First-principles data

DFT (r2SCAN) predicts that tetragonal Cu2ZnI4 (space group I-42m) has a crystal density of 5.29 g/cm^3, an energy relative to competing phases of 13 meV atom⁻¹ and an atomization energy per atom of 2.45 eV atom⁻¹.
DFT (r2SCAN) predicts that W4Fe2Ge (space group I4/mmm) has a crystal density of 14.94 g/cm^3, an energy relative to competing phases of 297 meV atom⁻¹, an atomization energy per atom of 6.17 eV atom⁻¹ and a DOS at the Fermi level of 0.67 per eV per atom.
DFT (r2SCAN) predicts that monoclinic MnGeSi2N5 (space group P21/m) has a crystal density of 4.21 g/cm^3, an energy relative to competing phases of 51 meV atom⁻¹ and an atomization energy per atom of 5.28 eV atom⁻¹.
r2SCAN+rVV10 gives LuAg3Br6 (space group P2/m) a computed E_g (direct) of 1.44 eV.
hybrid DFT (HSE06) gives hexagonal Be3Al2B3P3O18 (space group P-62c) a Young's modulus E from the HSE06 hybrid functional of 266 GPa, a shear modulus (HSE06) of 104 GPa, a bulk modulus calculated with the HSE06 hybrid functional of 200 GPa and an E/ρ of 94.8 GPa cm³/g.
PBEsol+DMFT at 600 K with U = 13 eV, paramagnetic predicts that monoclinic KNi2O4 (space group P21/m) (u: 13.0, double counting: following, kelvin: 600) has a gap in the paramagnetic DMFT spectral function of 0.0 eV, a mass renormalisation factor within DMFT of 3.40, an electronic specific heat coefficient γ per formula unit from dynamical mean-field theory of 39.7 mJ/(mol K²), a maximum persistent local magnetic moment along one axis in the paramagnetic state (DMFT) of 1.00 Bohr magnetons and a largest single-axis instantaneous local moment from dynamical mean-field theory of 1.43 Bohr magnetons.
PBEsol+DMFT at 600 K gives NaSr3Ti2V2N8 (space group P4mm) (double counting: following, bands: pbesol, kelvin: 600) a percentage of magnetic-ion-derived states at the poorer edge of the DMFT gap E_g, reported as 0 if E_g is zero or set by a wide band of 0.00 %.
DFT (r2SCAN) gives the (130) surface of CeReRuB6 (space group Imm2) an E_surf of 2.30 J m⁻².
HSE06 fit to orders, Monte Carlo gives tetragonal BaCoRuO5 (space group P42/mmc) (transition: Néel) a Néel point from a fit to magnetic orders with the HSE06 hybrid functional of 185 K.
hybrid DFT (HSE06) predicts that monoclinic K3MoCr2H12 (space group C2/m) has a computed E_g (direct) of 2.75 eV.
r2SCAN+U predicts that YNiNbO5 (space group C2/c) has a formation energy of -2.91 eV atom⁻¹.
r2SCAN+rVV10 gives rhombohedral Gd2SnO5 (space group R3m) a crystal density of 7.96 g/cm^3, an energy relative to competing phases of 23 meV atom⁻¹ and an atomization energy per atom of 6.42 eV atom⁻¹.
DFT (r2SCAN) predicts that ZrMnAu2 (space group Fm-3m) has a crystal density of 12.21 g/cm^3, an energy relative to competing phases of 65 meV atom⁻¹, an atomization energy per atom of 4.41 eV atom⁻¹ and a DOS at the Fermi level of 0.65 per eV per atom.
DFT (r2SCAN) gives rhombohedral Zr3O (space group R-3) a crystal density of 6.67 g/cm^3, an energy relative to competing phases of 23 meV atom⁻¹, an atomization energy per atom of 6.48 eV atom⁻¹ and a DOS at the Fermi level of 0.30 per eV per atom.
hybrid DFT (HSE06) predicts that CuFeO(AsO4) (space group C2/c) has a computed E_g (direct) of 3.39 eV, a computed band gap including spin-orbit coupling of 3.37 eV, a crystal density of 4.93 g/cm^3 and an energy relative to competing phases of 43 meV atom⁻¹.
a hydrogen-like model (on r2SCAN's band mass) predicts that the silver vacancy in delafossite silver aluminate (space group R-3m) (remark: a hydrogen-like estimate) has an E_A − E_V of 0.15 eV and a deepest defect transition level, from the nearer of the VBM and CBM of 0.15 eV.
DFT (r2SCAN) predicts that orthorhombic Sc3Mn2Si3 (space group Cmcm) has a formation energy of -0.72 eV atom⁻¹.
DFT (r2SCAN) predicts that monoclinic AgTiNbO5 (space group C2/m) has a formation energy of -2.54 eV atom⁻¹.
r2SCANh predicts that half-Heusler ZrNiSi has a net magnetization of 0.00 μB/atom.
DFT (r2SCAN) gives the (112) face of orthorhombic neodymium orthoferrite (remark: 4f levels left out) an ionization potential of 5.25 eV.
DFT (r2SCAN) gives tetragonal Sc29Ta8Ag43 (space group I-42m) a formation energy of -0.18 eV atom⁻¹.
DFT (r2SCAN) gives trigonal HfNbCu2 (space group P3m1) a formation energy of -0.03 eV atom⁻¹.
DFT (r2SCAN) gives monoclinic Ca5Zr3Ge7TeO28 (space group Pm) a net magnetization of 0.00 μB/atom.
hybrid DFT (HSE06) gives tetragonal Al2SeO6 (space group P42/mnm) a Young's modulus E from the HSE06 hybrid functional of 394 GPa, a shear modulus (HSE06) of 161 GPa, a bulk modulus calculated with the HSE06 hybrid functional of 237 GPa and an E/ρ of 82.2 GPa cm³/g.
DFT (r2SCAN) predicts that the (10-12) face of trigonal Ca2ScS3 (space group P-3m1) has a work function Φ of 2.27 eV.
r2SCAN+U gives orthorhombic Co2VO4 (space group Pmn21) a computed E_g (direct) of 0.36 eV.
DFT (r2SCAN) gives the (221) face of L12 Ni3Cu a work function Φ of 4.66 eV.
DFT (r2SCAN) gives rhombohedral CaCuZnMnSe4 (space group R3m) (remark: the magnetic order is undecided) a site magnetic moment (max.) of 4.10 Bohr magnetons, a μ_0M of 0.00 T, an abs((N_↑ − N_↓)/(N_↑ + N_↓)) at E_F of 0.00 % and a ferromagnetic stabilization energy relative to the lowest competing magnetic order of 0.0 meV per magnetic atom.
DFT (r2SCAN) predicts that orthorhombic TiCrSi2 (space group Pmn21) has a formation energy of -0.43 eV atom⁻¹.
In the lab, As (Cmce) shows a volume of 22.43 Å³/atom (diffraction). r2SCAN+rVV10 gives As (space group R-3m) a cell volume per atom of 23.9 Å3/atom.
DFT (r2SCAN) predicts that the (10-11) face of hexagonal Ti2CuBe3 (space group P63/mmc) has an E_surf of 2.37 J m⁻².
DFT (r2SCAN) gives monoclinic Fe6CoRu2Rh2Ga (space group P2/m) a cell volume per atom of 12.9 Å3/atom.